DFT results

silver iron sulfide (#194) by MACE-MPA-0 (machine-learned potential) → volume 17.1 Å³ per atom; vs experiment: AgFeS2 (I-42d): volume = 20.62 Å³/atom (diffraction)